First-principles data

formula; symmetry; case; theory; remark; result; experiment
Al4InGaSe6; -; sheet; PBE0@PBE; doubtful; electron affinity 3.2 eV; -
Mg2Zn3O5; C2/m; -; GGA-PBE; -; calculated band gap 1.6 eV; Zn0.6Mg0.4O (alloy, wurtzite, P63mc): optical gap 4.35 eV (film, 298 K, direct-gap plot, excitonic edge, barrier layer, optical transmittance)
2H-GaS; -; nanosheet, 2L; PBE+D4; -; cleavage energy 0.4 J/m2; -
MoW₂Si₆; C222; (001) facet, 19.8 Å slab; PET-OMat-S+D3(BJ) (machine-learned potential); -; surface energy 2.4 J/m2; -
zinc-blende SnC; -; (110) facet, 9.0 Å film with H-terminated surfaces; GGA-PBE; -; surface energy relative to the bulk and H2 molecules -0.236 J/m²; -
MnNbC; Pnc2; carbon-site phosphorus (P_{C}) (next to 2 Mn and 4 Nb), 1 in every 8 substituted; GGA-PBEsol; -; "density of states within about 0.4 eV of the Fermi level 0.693 states/eV per atom; spin polarisation near the Fermi level 12.95 %; net spin moment of the cell 12.74 μB; largest spin moment on one atom 1.859 μB"; -
CoFe₂Mn₂; C2/m; (100) facet, 11.5 Å slab; PET-OMat-S (machine-learned potential); -; surface energy 2.7 J/m2; -
cubic SrTiO3; Pm-3m; Bi substituting for Ti, 1 in 8; mBJ; -; calculated gap between filled and empty levels 0.000 eV; -
rhombohedral BiFeO3; R3c; Ti substituting for Fe, 1 in 6; GGA-PBEsol; -; substitution energy -4.7 eV; -
In2AlPAs2; Cm; neutral In vacancy, 30-atom cell, from the pure elements; PBEsol+D3; doubtful: it includes the strain energy of another functional's geometry; defect formation energy 3.8 eV; -
TiSe; Pnma; (001) facet, 9.3 Å slab; LDA; -; work function 4.2 eV; -
TiO₂(B); -; (001) facet, 12.5 Å slab; GGA-PBEsol; -; ionization energy 7.0 eV; TiO2 (P42/mnm): ionisation energy 7.36 eV (single crystal, (001) face, photoelectron spectroscopy)